DFT results

formula  space group  case  method  volume [Å³/atom]  measured
cubic BP  -  +2% strain applied along the [110] axis  WC  11.7  unstrained BP (F-43m): volume = 11.68 Å³/atom (diffraction)
chalcopyrite MgGeP$_2$  -  +0.8% strain applied along the [001] axis  PBEsol  22.0  -
ZnO  P63mc  -0.5% biaxial strain in the (11-20) plane  PET-MAD-S 1.6 (machine-learned potential)  11.7  -
La$_3$Y$_3$Zn$_3$AlSn$_2$  Imm2, orthorhombic  -  HSE06  26.3  -
Y$_2$CdCu$_3$  P4mm, tetragonal  -  PBEsol  18.5  -
Cs$_2$PoI$_6$  I4/m, tetragonal  (001) biaxial strain, ε = +4.5%  BLYP+D3  52.1  unstrained Cs2PoI6 (Fm-3m): volume = 45.52 Å³/atom (diffraction)
Hf$_2$Sn  Cmmm, orthorhombic  (100) biaxial strain, ε = +1%  PBEsol  21.1  -
Ti2Al  I4/mmm  -  PET-OMAD-S (machine-learned potential)  16.3  -